| Compound | Space group | Case | Theory | Remark | Result | lab value |
|---|---|---|---|---|---|---|
| SnZn3Se3Te | Pm, monoclinic | - | rVV10 | - | effective mass of electrons 0.27 m_0 | - |
| WTaS3Se | Pm, monoclinic | - | PBE+D3(BJ) | - | density of states within about 0.4 eV of the Fermi energy 0.420 states/eV per atom | - |
| TiMo | Cmmm | - | LDA | - | enthalpy of formation -0.1 eV atom⁻¹ | - |
| Co2Si | Fm-3m, cubic | spin-restricted | revPBE | - | theoretical band gap 0.0 eV | Co2Si (Pnma): band gap 0 eV (metallic, no gap) |
| rutile NiF2 | P42/mnm | - | PBEsol | - | theoretical band gap 1.1 eV | band gap 9.0 eV |
| YScAlN3 | P3m1, trigonal | under biaxial strain of +1.5% in the (0001) plane, other dimensions fixed | PBEsol | - | average nearest-neighbour interatomic distance 2.234 Å; shortest N–X distance (X in the first shell) 2.168 Å; first-shell N bond distance (max.) 2.360 Å | - |
| Ga3AlN2As2 | P3m1, trigonal | in the Ga3AlN2P2 lattice | PBEsol | - | average nearest-neighbour interatomic distance 2.049 Å; avg. NN distance at the As site (4 neighbors) 2.318 Å | - |
| VAl3O6 | R3 | - | rSCAN | - | direction-averaged hole mass m_h (harmonic mean) 5.518 m_0; highest spin moment of any atom 1.839 μB | - |
| PbB2GeO6 | R-3, rhombohedral | - | PBEsol | - | effective mass of electrons 0.56 m_0 | - |
| Ta2W2Mo | Fmm2, orthorhombic | ε_[001] = -0.8%, uniaxial | PBEsol | - | V/N 16 Å3/atom | - |
| Cd2SnZnO4 | Amm2, orthorhombic | P = 6 GPa | PBE+D3(BJ) | - | mass per unit volume 7.515 g cm⁻³; average nearest-neighbour interatomic distance 2.144 Å; shortest O–X distance (X in the first shell) 2.033 Å | - |
| Ga3AlN4 | P3m1, trigonal | - | PBEsol | - | a-axis lattice constant 3.165 Å; unit-cell parameter c 10.28 Å; mass per unit volume 5.440 g cm⁻³; average nearest-neighbour interatomic distance 1.925 Å; shortest Ga–X distance (X in the first shell) 1.937 Å; first-shell Ga bond distance (max.) 1.959 Å | - |
| Ti3CN2 | C2/m, monoclinic | Immm-type ordering | r2SCAN | - | V/N 10 Å3/atom | - |
| antifluorite Mg2Sn | Fm-3m, cubic | - | PBEsol | - | enthalpy of formation -0.2 eV atom⁻¹ | formation enthalpy -80.4 kJ/mol, or -0.278 eV/atom (298 K, derived from thermodynamic data) |
| CuPb4Se4S4 | R3m, rhombohedral | (0001) biaxial strain, ε = -1.2% | PET-MAD-S 1.6 (machine-learned potential) | - | V/N 26 Å3/atom | - |
| Sn3S2Se | P-3m1 | on the lattice of Cd3S2Se | PBEsol | - | elastic stiffness constant C44 87.45 GPa; VRH Poisson's ratio 0.390; aggregate compressional wave velocity V_P 4.758 km s⁻¹; polycrystalline transverse sound velocity 2.022 km s⁻¹; elastic Debye temperature θ_D 248.6 K | - |
| LiAuO | Cmme, orthorhombic | - | revPBE | - | direction-averaged hole mass m_h (harmonic mean) 0.530 m_0 | - |
| Li2Ag2SeTe | P4mm, tetragonal | - | LDA | doubtful: the gap is so narrow that the bands may be inverted | direction-averaged hole mass m_h (harmonic mean) 0.116 m_0 | - |
| CaMnO3 | Pm-3m | at 2.5 GPa | r2SCAN | - | V/N 10 Å3/atom | - |
| 2H-WSe2 | P63/mmc | +1.2% biaxial strain in the (0001) plane | GFN1-xTB (tight binding) | - | V/N 19 Å3/atom | unstrained WSe2 (P63/mmc): volume 20.26 Å³/atom (diffraction) |
| SrHfCO | R3m | -1.6% biaxial strain in the (0001) plane | PBEsol | - | total energy per atom referenced to zero strain 7.482 meV per atom; mean biaxial stress (tension positive) -5.211 GPa | - |
| delta′-NbN | P63/mmc, hexagonal | - | RPBE | doubtful: it includes the strain energy of another functional's geometry | enthalpy of formation -0.8 eV atom⁻¹ | NbN (phase not stated): formation enthalpy -246.86 kJ/mol (298 K) |
| Ba2CoB2O6 | C2/m, monoclinic | - | PBE+U | - | theoretical band gap on the k-point mesh, which may exceed the true gap (0 if below 0.1 eV) 2.85 eV | - |
| VFe8Zn3O16 | P-4m2 | - | PBE+U | - | V/N 11 Å3/atom | - |